DFT results

Ge2Te3 [R-3m], (11-20) facet, film 8.1 angstroms in thickness; mBEEF; electronic density of states near the Fermi level (within about 0.2 eV) 0.250 states/eV per atom
Ta2AlO6 [P42/mnm], (001) surface, 8.9 Å film; r2SCAN; ⟨d_NN⟩ 1.887 Å; film thickness t from the outermost nuclear positions 7.674 Å; minimum interatomic distance 1.831 Å
Al5PAs2Sb2 [R3m], neutral Sb-on-As antisite defect (Sb_{As}) (site 1 of 2), cell size N_atoms = 70; r2SCAN; theoretical max. energy gap near E_F 0.961 eV; theoretical electronic gap between occupied and empty levels 0.961 eV
Ni2Si3 [P63/mmc]; PBEsol; electronic density of states near the Fermi level (within about 0.4 eV) 0.283 states/eV per atom
TaRu5Si4 [P4/mmm], (101) facet, film 8.6 angstroms in thickness; SG4 (remark: doubtful); electronic density of states near the Fermi level (within about 0.2 eV) 0.488 states/eV per atom
CaMgLa2 [P4/mmm], Ta substituting for Ca, 1 in 8; AM05 (remark: doubtful: it includes the strain energy of another functional's geometry); substitution energy E_sub 2.19 eV
V2GaC MAX phase, (10-10) facet, film 12.6 angstroms in thickness; PBEsol; surface formation energy 3.24 J/m²
zinc blende InP [F-43m], (110) facet, film 10.4 angstroms in thickness; HSE06; electron affinity 3.87 eV; vs measured: electron affinity 4.4 eV ((110) face, derived from the photoelectric threshold)
Sc5SbSe4 [Immm], (010) facet, film 9.7 angstroms in thickness; HSE06; E_vac − E_F 3.15 eV
NiSe2 [I41/amd]; PBEsol; formation energy per atom -0.28 eV/atom; vs measured: NiSe2 (Pa-3): formation enthalpy -108.9 kJ/mol (298 K, quoted from Gmelin's Handbook of Inorganic Chemistry)
KSnH [Ama2], (100) facet, film 9.3 angstroms in thickness; PBEsol; ionization energy 3.13 eV
Ga4P2AsSb [P2221]; HSE06; theoretical max. energy gap near E_F 1.285 eV; theoretical electronic gap between occupied and empty levels 1.285 eV
Nb5WC2N4 [P3m1]; r2SCAN+SOC; electronic density of states near the Fermi level (within about 0.4 eV) 0.280 states/eV per atom
Y2Mo2O7 pyrochlore, Ca substitutional on Y (Ca_{Y}), site fraction 1/8; r2SCAN+D3(BJ)-ATM; electronic density of states near the Fermi level (within about 0.4 eV) 0.231 states/eV per atom; spin polarisation near the Fermi level 99.94 %; net spin magnetization integrated over the cell 15 μ_B; largest atomic spin magnetic moment 1.288 μ_B
GeSi5C5Sn [P3]; DD-r2SCANH; theoretical max. energy gap near E_F 2.727 eV; theoretical electronic gap between occupied and empty levels 2.727 eV
PrCu9Cd2 [P4/mbm]; HSE06; electronic density of states near the Fermi level (within about 0.4 eV) 0.345 states/eV per atom; spin polarisation near the Fermi level 3.49 %; largest atomic spin magnetic moment 2.018 μ_B